Calculated properties

Task: estimate the GGA-PBEsol result for the Gd-Ru-Ga compound GdRu₄Ga₈ (space group I4/mmm) (+3% biaxial strain in the (001) plane).
Answer: lattice parameter along the a axis 8.800 angstrom, unit-cell edge length c 5.326 angstrom, calculated density 9.013 g/cc, mean NN distance 2.656 angstrom, shortest Ru–X distance (X in the first shell) 2.586 angstrom and longest Ru bond length in the first coordination shell 2.702 angstrom

Q: What does PBE+D3(BJ) give for WMoSSe3 (space group P3m1)?
A: The lattice parameter along the a axis is 3.243 angstrom, the unit-cell edge length c is 12.59 angstrom, the calculated density is 7.943 g/cc and the mean NN distance is 2.488 angstrom.

Q: What does GGA-PBEsol give for the sodium lithium barium nitride NaLiBa₆N₂ (space group P6̄m2) (+1% biaxial strain in the (0001) plane)?
A: The lattice parameter along the a axis is 8.339 angstrom, the unit-cell edge length c is 6.838 angstrom, the calculated density is 3.556 g/cc, the mean NN distance is 3.002 angstrom, the shortest Na–X distance (X in the first shell) is 4.180 angstrom and the longest Na bond length in the first coordination shell is 4.369 angstrom.

Task: estimate the GGA-PBE result for TlYOSe (space group Pmm2) (-0.8% biaxial strain in the (010) plane).
Answer: lattice parameter along the a axis 3.778 angstrom, unit-cell edge length b 4.666 angstrom, unit-cell edge length c 6.647 angstrom, calculated density 5.502 g/cc, mean NN distance 2.493 angstrom and shortest Tl–X distance (X in the first shell) 2.939 angstrom

Q: What does r2SCAN+D3(BJ) give for ReVSTe₃ (space group P3m1) (at 4 GPa)?
A: The lattice parameter along the a axis is 3.382 angstrom, the unit-cell edge length c is 12.62 angstrom, the calculated density is 8.658 g/cc, the mean NN distance is 2.562 angstrom, the shortest V–X distance (X in the first shell) is 2.340 angstrom and the longest V bond length in the first coordination shell is 2.340 angstrom.

Task: estimate the GGA-PBE result for the manganese zinc oxide MnZnO₂ (space group Pmc2₁) (-2% biaxial strain in the (001) plane).
Answer: lattice parameter along the a axis 3.270 angstrom, unit-cell edge length b 5.673 angstrom, unit-cell edge length c 5.510 angstrom, calculated density 4.949 g/cc, mean NN distance 2.012 angstrom and shortest O–X distance (X in the first shell) 1.999 angstrom

Task: estimate the GGA-PBE result for the platinum palladium nickel silicide PtPd₂NiSi₄ (space group Pm) (-2.4% biaxial strain in the (001) plane).
Answer: lattice parameter along the a axis 5.411 angstrom, unit-cell edge length b 3.401 angstrom, unit-cell edge length c 6.137 angstrom, calculated density 8.513 g/cc, mean NN distance 2.389 angstrom and shortest Si–X distance (X in the first shell) 2.352 angstrom

Task: estimate the r²SCAN result for the lanthanum boride LaB₆ (space group Pm3̄m) (at 8 GPa).
Answer: lattice parameter along the a axis 4.096 angstrom, calculated density 4.925 g/cc, mean NN distance 1.830 angstrom, shortest B–X distance (X in the first shell) 1.633 angstrom, longest B bond length in the first coordination shell 1.741 angstrom and relative change in volume ΔV/V0 -4.042 %
Measurements on LaB6 (Pm-3m) at ambient pressure find a density of 4.73 g/cm³. Measurements on LaB6 (cubic hexaboride, Pm-3m) at ambient pressure find a = 4.153 Å (10 K, neutron powder diffraction).

Task: estimate the GGA-PBE result for SiGeC₁₄ (space group Imm2).
Answer: lattice parameter along the a axis 5.377 angstrom, unit-cell edge length b 5.458 angstrom, unit-cell edge length c 7.767 angstrom, calculated density 3.917 g/cc, mean NN distance 1.601 angstrom and shortest Si–X distance (X in the first shell) 1.754 angstrom

Q: What does r²SCAN give for the molybdenum indium telluride Mo₃InTe₃ (space group P6₃/m) (-1.5% biaxial strain in the (0001) plane)?
A: The lattice parameter along the a axis is 9.473 angstrom, the unit-cell edge length c is 4.608 angstrom, the calculated density is 7.285 g/cc, the mean NN distance is 2.838 angstrom, the shortest Mo–X distance (X in the first shell) is 2.631 angstrom and the longest Mo bond length in the first coordination shell is 2.886 angstrom.
In the lab, unstrained Mo3InTe3 (P63/m) shows a = 9.381 Å.

Q: What does GGA-PBE give for the yttrium lutetium scandium oxide Y₂LuScO₆ (space group P3m1) (P3m1 order with 40% unlike pairs)?
A: The lattice parameter along the a axis is 3.584 angstrom, the unit-cell edge length c is 11.59 angstrom, the calculated density is 6.357 g/cc and the mean NN distance is 2.211 angstrom.

Q: What does GGA-PBEsol give for RbH8InN4 (space group P4/n)?
A: The lattice parameter along the a axis is 7.591 angstrom, the unit-cell edge length c is 5.422 angstrom, the calculated density is 2.811 g/cc, the mean NN distance is 1.245 angstrom, the shortest H–X distance (X in the first shell) is 1.028 angstrom and the longest H bond length in the first coordination shell is 1.031 angstrom.

Task: estimate the PBE+U result for Sr2Mn3CuO6 (space group Fmmm).
Answer: lattice parameter along the a axis 8.277 angstrom, unit-cell edge length b 11.17 angstrom and unit-cell edge length c 14.16 angstrom

Task: estimate the r²SCAN result for the cadmium zinc sulfide CdZnS₂ (space group Ima2) (-3% biaxial strain in the (100) plane).
Answer: lattice parameter along the a axis 8.203 angstrom, unit-cell edge length b 7.764 angstrom, unit-cell edge length c 10.90 angstrom, calculated density 4.630 g/cc, mean NN distance 2.359 angstrom and shortest S–X distance (X in the first shell) 2.288 angstrom

Q: What does GGA-PBEsol give for the iron nickel boride FeNiB₂ (space group Pmc2₁)?
A: The lattice parameter along the a axis is 3.039 angstrom, the unit-cell edge length b is 3.902 angstrom, the unit-cell edge length c is 5.179 angstrom, the calculated density is 7.363 g/cc and the mean NN distance is 1.950 angstrom.

Task: estimate the PBE+D3(BJ) result for WReS₂Se₂ (space group P6̄m2) (+1% uniaxial strain along [1-100]).
Answer: lattice parameter along the a axis 3.176 angstrom, unit-cell edge length c 12.57 angstrom, calculated density 8.998 g/cc, mean NN distance 2.471 angstrom, shortest W–X distance (X in the first shell) 2.411 angstrom and longest W bond length in the first coordination shell 2.418 angstrom